DFT results

formula & space group & system & theory & remark & room-temperature resistivity [uOhm cm] & experimental value \\
\hline
D022-TiGa3 & I4/mmm & +1% biaxial strain in the (001) plane & PBEsol & - & 13.0 & - \\
bcc lithium & - & - & r2SCAN & - & 9.8 & resistivity 9.35 μΩ cm (298 K, conductivity) \\
fluorite-type AuIn$_2$ & - & under 8 GPa & r2SCAN & - & 4.9 & AuIn2 (Fm-3m) at ambient pressure: resistivity 8 μΩ cm (295 K, quoted from Jan et al.) \\
AlB2-type HfB2 & P6/mmm & +4.5% shear strain between [1-100] and [11-20] & PBEsol & - & 5.0 & unstrained HfB2 (P6/mmm): resistivity 10 μΩ cm \\
tantalum phosphide & P6$_3$/mmc & - & r2SCAN & - & 33.9 & TaP (I41md): resistivity 77.98 μΩ cm (single crystal, in the basal plane, 300 K, dc transport in a PPMS) \\
titanium nitride & Fm$\bar{3}$m & same cell size and shape as TiC & r2SCAN & - & 26.0 & unstrained TiN (Fm-3m): resistivity 25 μΩ cm (bulk) \\
RuCoNiAl$_3$ & P4mm & - & PBEsol & - & 10.0 & - \\
body-centered cubic molybdenum & - & - & PBEsol & doubtful & 5.3 & resistivity 5.2 μΩ cm (bulk) \\
CoCuAl$_3$ & P3m1 & - & PBEsol & - & 6.6 & - \\
TiTaNbC$_3$ & I4mm & - & PBEsol & - & 16.1 & - \\
B2 W$_{0.5}$Mo$_{0.5}$ & - & - & r2SCAN & - & 6.2 & - \\
TiNbMoAl & F-43m & on the lattice of TiNbMoRu & PBEsol & doubtful & 35.1 & - \\
HfTaN$_2$ & P$\bar{6}$m2 & - & r2SCAN & - & 29.0 & - \\
rock-salt ScS & Fm-3m & +1.6% uniaxial strain along [001] & PBEsol & - & 31.9 & unstrained ScS (Fm-3m): resistivity 20 μΩ cm (300 K) \\
LaNi$_2$P$_2$ & I4/mmm & same cell size and shape as CaNi$_2$P$_2$ & PBEsol & - & 16.8 & unstrained LaNi2P2 (I4/mmm): resistivity 152 μΩ cm (polycrystal, 300 K, four-probe ac) \\
Ti2Ag & I4/mmm & on the lattice of Zr2Ag & PBEsol & - & 40.6 & - \\